Computed values

Formula & Space group & Case & observed & Functional & Bulk elastic modulus [GPa] \\
\hline
cubic BaNaP & No. 216 & - & - & PET-OMAD-S (machine-learned potential) & 27 \\
HfTiSi & P4/nmm & - & - & MACE-MPA-0 (machine-learned potential) & 135 \\
orthorhombic niobium(IV) carbide & No. 71 & on the lattice of NbB & unstrained NbC (Fm-3m): bulk modulus 300 GPa (room-temperature experiment of Brown et al. 1966) & r2SCAN meta-GGA & 286 \\
rhombohedral Sc₂MgTe₄ & No. 166 & - & - & r²SCAN+D3(BJ) & 33 \\